First-principles data

1. tetragonal ordered In₀.₈Al₀.₂P₀.₂As₀.₈ (I-4m2, no. 119), (100) facet, slab thickness = 8.4 Å: r²SCAN ionisation energy 5.25 eV
2. triclinic HgZn₆Te₇ (mercury zinc telluride) (P1, no. 1), neutral tellurium vacancy (site 2 of 7), 28 atoms per supercell, pure elements as reference: PET-MAD-S 1.6+D3(BJ) (machine-learned potential) formation energy 3.51 eV
3. trigonal ordered In₀.₂₅Al₀.₇₅As₀.₁₂₅Sb₀.₈₇₅ (P3m1, no. 156), lead on the indium site (next to 3 As and 1 Sb), 1 out of 6: r²SCAN (remark: doubtful) total magnetic moment per cell 0.250 μ_B, largest single-site spin moment (m_max) 0.027 μ_B
4. Ca5Mg (P-6m2), (11-20) surface, 3.8 Å film: r2SCAN+D3(BJ)-ATM surface formation energy 0.58 J m-2
5. tetragonal Ag₆SiSO₈ (I4₁/amd, no. 141), selenium on the silver site (5-fold site), 1 out of 12: HISS theoretical E_LUMO − E_HOMO 1.613 eV, total magnetic moment per cell 1 μ_B, largest single-site spin moment (m_max) 0.286 μ_B
6. tetragonal Ir-Rh compound Ir₃Rh₅ (P4/mmm, no. 123), (110) facet, slab thickness = 5.7 Å: MACE-MPA-0 (machine-learned potential) surface formation energy 2.54 J m-2
7. Mg2Zn3Se2Te3 (Cm), Al substituting for Zn (site 1 of 3), 1 in 9: PBEsol substitution energy E_sub 1.09 eV
8. MnSn₂O₂Cl₂, two-dimensional crystal: HSE12 theoretical maximum gap around the Fermi energy 3.663 eV, theoretical E_LUMO − E_HOMO 3.663 eV, largest single-site spin moment (m_max) 4.579 μ_B
9. monoclinic HfPt₃S₈ (hafnium platinum sulfide) (C2/m, no. 12): r²SCAN (remark: doubtful: differences from other cells or methods may come from unequal k-meshes, smearings or other settings) mh* (harmonic average over directions) 1.229 m_0
10. orthorhombic Si₄C (Imm2, no. 44), gallium on the silicon site (site 2 of 5), 1 out of 40: r2SCAN+SOC (remark: doubtful: it includes the strain energy of another functional's geometry) substitution energy E_sub 0.53 eV
11. rhombohedral Sb₂STe₂ (R-3m, no. 166), two-dimensional crystal, 1 ML: r2SCAN+D3(BJ) electron affinity (EA) 4.13 eV
12. monoclinic Ni-Zn-Sn-Pb compound Ni₂ZnSn₃Pb (Cm, no. 8): HISS average DOS within approximately ±0.4 eV of the Fermi level 0.291 states/eV per atom, excess enthalpy over a mechanical mixture of R-3m Ni₂ZnSn₄ and R-3m Ni₂ZnPb₄ 12.44 meV per atom
13. PtIn2 (Fm-3m), W substituting for Pt, 1 in 8: LDA (remark: doubtful: it includes the strain energy of another functional's geometry) substitution energy E_sub 4.35 eV
14. cubic Cr-Ir compound Cr₂Ir (Fd-3m, no. 227): vdW-DF-cx+U average DOS within approximately ±0.4 eV of the Fermi level 0.677 states/eV per atom
15. triclinic Rb₄Fe₂S₅ (rubidium iron sulfide) (P-1, no. 2): r²SCAN (remark: not the ground state; doubtful: the cell isn't fully relaxed) average DOS within approximately ±0.4 eV of the Fermi level 0.344 states/eV per atom, spin polarisation near the Fermi level 38.64 %, largest single-site spin moment (m_max) 3.581 μ_B
16. rhombohedral In₂S₂Se (R-3m, no. 166), two-dimensional crystal, N = 2 layers: MACE-MPA-0+D3(BJ) (machine-learned potential) (remark: doubtful: the cells may differ in a second way, such as a distortion that only some of them made, so their differences needn't come from the stated change) cleaving energy 0.40 J m-2
17. cubic Y-Pt-Ga compound Y₄PtGa₁₂ (Im-3m, no. 229): r2SCAN+SOC average DOS within approximately ±0.4 eV of the Fermi level 0.227 states/eV per atom
18. tetragonal Au-Cu-Zn compound AuCu₂Zn (P4/mmm, no. 123), neutral gold-on-copper antisite, 32 atoms per supercell, pure elements as reference: LDA (remark: doubtful: it includes the strain energy of another functional's geometry) formation energy -0.24 eV
19. tetragonal Sc-Zr-Al compound Sc₂ZrAl₅ (I4/mmm, no. 139), (100) facet, slab thickness = 8.2 Å: r²SCAN average DOS within approximately ±0.2 eV of the Fermi level 0.483 states/eV per atom
20. tetragonal Zn-In compound Zn₂In₃ (P4/mbm, no. 127): PET-OMat-S (machine-learned potential) ΔEf 0.07 eV per atom
21. orthorhombic lead chloride, (001) facet, slab thickness = 5.0 Å: evGW0@PBEsol theoretical electronic band gap 5.02 eV [experiment: PbCl2 (Pnma): band gap 4.86 eV (probably a direct gap, at an unstated temperature, from optical spectra, on microcrystals embedded in NaCl)]
22. tetragonal Pd-Au-Ag compound PdAu₄Ag₄ (I4/mmm, no. 139), (001) facet, slab thickness = 4.0 Å: r²SCAN (remark: doubtful: the k-mesh, or the interpolation on it, may be too coarse) average DOS within approximately ±0.2 eV of the Fermi level 0.329 states/eV per atom
23. monoclinic Ge₂VF₈ (C2/m, no. 12), neutral lithium in an interstitial position, calculated in a cell of 33 atoms: r2SCAN+D3(BJ)-ATM total magnetic moment per cell 4 μ_B, largest single-site spin moment (m_max) 1.557 μ_B
24. tetragonal Sc-Rh-Pd compound Sc₅RhPd₄ (P4/mmm, no. 123), neutral palladium vacancy (8-fold site), calculated in a cell of 40 atoms: r2SCAN+SOC average DOS within approximately ±0.4 eV of the Fermi level 0.651 states/eV per atom